First-principles data

At the DFT-r2SCAN level, SiGe5P8 (Pm) (at 1.5 GPa) shows a volume per atom of 22 A^3/atom. When PtTe2 (P-3m1) is measured, the volume is 24.43 Å³/atom (diffraction). According to DFT (LDA), PtTe2 (platinum ditelluride) (P-3m1, trigonal) has a volume per atom of 23 A^3/atom. In experiments on AuZn (Pm-3m), the volume is 15.58 Å³/atom (diffraction). According to DFT-PBEsol, B2 AuZn (Pm-3m, cubic) has a volume per atom of 15 A^3/atom. According to rev-vdW-DF2, WNiAl3 (I4mm, tetragonal) (pressure: 2.5 GPa) has a volume per atom of 14 A^3/atom.